Computed values

At the HSE06+D3(BJ) level, SnSeTe (#11) shows a density of states within about 0.2 eV of the Fermi level of 0.075 states/eV per atom. At the PET-OMat-S (machine-learned potential) level, NaCl-type ZnS (-1.6% biaxial strain in the (001) plane) shows an energy relative to the unstrained cell of 3.781 meV/atom and a mean in-plane stress, positive in tension of -2.401 GPa. According to MACE-MPA-0 (machine-learned potential), barium platinum germanide (BaPtGe<sub>3</sub>) (#107) has a volume of 22.2 Å³/atom. When it is measured, the volume is 21.31 Å³/atom (293 K, diffraction). At the HSE06 level, MgSc2Se4 (I-4) shows a volume of 29.9 Å³/atom. According to revTPSS, cobalt rhodium chloride (CoRhCl<sub>6</sub>) (#148) (at 6 GPa) has a net magnetic moment of 0.34 μB/atom. According to HSE06, lanthanum nickel zinc antimonide (La<sub>2</sub>Ni<sub>3</sub>ZnSb<sub>4</sub>) (#115) (+1% uniaxial strain along [110]) (remark: doubtful: the average over energy may be far from the value at the Fermi level itself, and can even change the other way) has a density of states within about 0.2 eV of the Fermi level of 0.261 states/eV per atom. According to rev-vdW-DF2, MoReSe<sub>2</sub>Te<sub>2</sub> (#187) has a density of states within about 0.2 eV of the Fermi level of 0.493 states/eV per atom. At the r²SCAN level, TiSn<sub>3</sub>S<sub>6</sub>Se<sub>2</sub> (#5) shows a volume of 23.8 Å³/atom. At the evGW0@r2SCAN level, rubidium calcium magnesium antimonide (Rb<sub>2</sub>CaMgSb<sub>2</sub>) (#115) (-1% uniaxial strain along [001]) shows a theoretical band gap of 2.24 eV. At the HSE12s level, indium arsenide (InAs) (#194) shows a volume of 22.9 Å³/atom. When InAs (F-43m) is measured, the volume is 27.79 Å³/atom (diffraction). According to mBEEF, erbium silver telluride (ErAgTe<sub>2</sub>) (#113) (at 4 GPa) has a net magnetic moment of 0.74 μB/atom. At the PET-OMat-S+D3(BJ) (machine-learned potential) level, C<sub>2</sub>H<sub>3</sub>P (#36) (at 4.5 GPa) (remark: doubtful: it relaxed to a cell whose proportions differ from the given one's by over 8%) shows a lowest optical phonon at the zone centre (negative if imaginary) of 106.0 cm⁻¹.